Si-site Sb (next to 4 Si) in ordered Si0.5Ge0.5 (P-6m2) (on 1 of 16 sublattice sites) was studied in optB88-vdW (remark: doubtful: it includes the strain energy of another functional's geometry), where its substitution energy equals 0.82 eV.
Be4TeSe3 (P-43m) was studied in PW91, where its mean electronic relative permittivity equals 6.433, its long-wavelength refractive index (mean over directions) equals 2.536 and its birefringence (extraordinary less ordinary index) equals 0.000.
Pd-site Pt in LiPd2Sn (Fm-3m) (on 1 of 16 sublattice sites) was studied in PBEsol (remark: doubtful: it includes the strain energy of another functional's geometry), where its substitution energy equals 0.05 eV.
Within PET-OMat-S (machine-learned potential), hexagonal VSi2 is found to have a volume of 12.8 Å³/atom. When VSi2 (P6222) is measured, the volume is 12.82 Å³/atom (diffraction).
Within PET-MAD-S 1.6 (machine-learned potential), a neutral Cu vacancy (site 2 of 2) in RhPtCu6 (P-6m2) (24-atom cell, from the pure elements) is found to have a formation energy of 1.27 eV.
C-site N (site 3 of 3) in Hf8C5 (R-3m) (on 1 of 10 sublattice sites) was studied in PBEsol, where its lattice constant a equals 6.498 Å, its lattice constant c equals 15.79 Å, its mean distance from the doped site to its 6 nearest neighbours equals 2.281 Å and its change in volume per atom equals -0.781 %.
WMoO4 (Cm) was studied in CHGNet 0.3.0+D3(BJ) (machine-learned potential), where its lowest optical phonon at the zone centre (negative if imaginary) equals 79.11 cm⁻¹.
An atomically thin sheet of CdI2-type MgI2 (1L) was studied in GLLB-SC, where its mean electron effective mass equals 0.39 m_e.
Within AM05, the (11-20) surface of Al2AsBi (P3m1) (8.6 Å film) is found to have an electron affinity of 3.44 eV.
Within PBE, HfTi2 (C2/m) is found to have a density of states within about 0.2 eV of the Fermi level of 1.050 states/eV per atom.
Within PBE+D3(BJ), pilsenite (Bi4Te3) is found to have a lattice constant a of 4.445 Å and a lattice constant c of 41.51 Å. Experiment gives it a = 4.444 Å (powder XRD).
The (100) surface of RuNi7Si4 (C2/m) (film 10.1 angstroms in thickness) was studied in PBE, where its work function equals 4.33 eV.